compound, symmetry, system, measured, method, remark, calculated energy band gap [eV]
AlAsInP (112̄0), "P3m1, No. 156", d_slab = 10.3 Å, -, DFT (LDA), -, 1.06
Al₃As₂Sb (112̄0), "P3m1, No. 156", d_slab = 6.2 Å, -, hybrid DFT (HSE06), -, 0.80
indium mononitride (InN), "F4̄3m, No. 216", "(110) face, d_slab = 8.9 Å", "bulk InN (zincblende, F-43m): band gap = 0.61 eV (direct)", hybrid DFT (HSE06), -, 1.11
Y2Al3SnSi, Cm, "(010) surface, 6.2 Å film", -, DFT (r2SCAN), -, 0.00
GeC5, P3m1, "(11-20) surface, 5.5 Å film", -, DFT (PBEsol), -, 0.00
NaCl-type lutetium monosulfide (001), -, d_slab = 13.3 Å, -, DFT (PBE), -, 0.00
3R-moly disulfide, -, "freestanding sheet, layer count 2", -, HSE06@PBE, -, 1.76
CuPt-ordered GaAs₀.₅Sb₀.₅ (112̄0), "R3m, No. 160", d_slab = 6.4 Å, "bulk GaAs0.5Sb0.5 (alloy, F-43m): band gap = 0.81 eV", DFT (PBE), -, 0.18
rock-salt yttrium(III) nitride, "Fm3̄m, No. 225", -, band gap = 1.5 eV, hybrid DFT (HSE06), -, 1.08
ordered Mg₀.₅Cd₀.₅Se (110), "Pmn2₁, No. 31", d_slab = 7.6 Å, -, DFT (PBE), -, 1.11
GeHf₂O₈Si, "C2, No. 5", -, -, HSE06@PBE, -, 6.25
O₂Pt₂SSe, "Pm, No. 6", -, -, vdW-DF-cx, -, 0.16
cubic barium zirconium oxide, "Pm3̄m, No. 221", -, band gap = 5.3 eV (cubic perovskite), GLLB-SC, -, 6.21
In3Al3Se4Te2, -, sheet, -, PBE0@PBE, -, 3.00
GeSi₅, "P3m1, No. 156", -, -, HSEsol, -, 1.08
Ge₆SSe₆Sn₂Te, "Cm, No. 8", -, -, HSE03, -, 1.10
Al₃Co (111), "Pm3̄m, No. 221", d_slab = 13.0 Å, -, DFT (r2SCAN), -, 0.00
2H-stannic sulfide, "P3̄m1, No. 164", "freestanding sheet, layer count 3", SnS2 (P-3m1): band gap = 2.27 eV (monolayer), HSE03, -, 2.11
gallium monotelluride (GaTe), "R3m, No. 160", "freestanding sheet, 1-layer", "GaTe (C2/m): band gap = 1.67 eV (nanostructure, 4 layers, room-temperature photoluminescence peak)", HSE06@PBE, -, 2.08
Cd₂Mg₃S₃Se₃Zn, "Cm, No. 8", -, -, DFT (PBEsol), -, 1.72
Pb3C2Ge, P3m1, "(11-20) surface, 8.0 Å film", -, DFT (LDA), doubtful: the gap is so narrow that the bands may be crossed or inverted, 0.03
CGe₄Si₅ (112̄0), "R3m, No. 160", d_slab = 5.6 Å, -, DFT (PBEsol), -, 0.00
rock-salt rubidium bromide, "Fm3̄m, No. 225", -, band gap = 7.4 eV (rocksalt), PBE0@PBE, -, 6.17
wurtzite boron monophosphide, -, -, "BP (zinc blende, F-43m): band gap = 2.0 eV", HSE06@PBE, -, 1.76
Pb4SSe2Te, -, sheet, -, DFT (PBE), -, 1.25
ordered MoS₁.₅Te₀.₅, "Cm, No. 8", "freestanding sheet, 1-layer", -, PBE+D3(BJ), -, 1.49
Al₃AsP₂ (100), "Pmn2₁, No. 31", d_slab = 3.9 Å, -, HSE06@PBE, -, 2.94
AlAu, -, "thin (100)-oriented layer, slab thickness of about 13 Å", -, DFT (r2SCAN), -, 0.00
Cd₃SSe₂TeZn, "Cm, No. 8", -, -, HSE06@PBE, -, 1.35
AgTeTl (010), "Pnma, No. 62", d_slab = 4.8 Å, -, DFT (LDA), -, 0.47
cadmium hafnate (CdHfO₃), "C2/m, No. 12", -, -, HSE06@PBE, -, 3.86
diamond cubic elemental tin (110), -, 4.7 Å film with H-terminated surfaces, bulk Sn (Fd-3m): band gap = 0 eV (at an unstated temperature), rVV10, -, 1.14